Simulation summary

Crystal; Symmetry; Functional; Result; experimental value
Fe2P-type Pt2Ge; -; OFR2; volume 15 Å^3/atom; -
Pt5Se4; P21/c; MS2; enthalpy of formation -0.3 eV atom⁻¹; formation enthalpy -242.7 kJ/mol (monoclinic, 298 K)
cubic thallium iodide; -; revPBE; volume 43 Å^3/atom; volume 36.99 Å³/atom (diffraction)
otavite (cadmium carbonate); -; r2SCANh; "G (polycrystalline average) 36.9 GPa; aggregate Young's modulus 99.4 GPa; Poisson coefficient ν in the isotropic approximation 0.348; stiffness matrix element C11 198 GPa; stiffness matrix element C12 102 GPa; stiffness matrix element C13 83.1 GPa"; -
CsGeB3O7; Pna2_1; AM05; theoretical direct band gap 4.81 eV; band gap 5.76 eV
V2C; Pbcn; optB86b-vdW; volume 11 Å^3/atom; volume 10.99 Å³/atom (diffraction)
ZrSiO4; I41/amd; vdW-DF3-opt2; enthalpy of formation -3.3 eV atom⁻¹; formation enthalpy -1990 kJ/mol (tetragonal)
zirconium germanate; I4_1/a; r2SCAN0; bulk modulus K 246 GPa; bulk modulus 238 GPa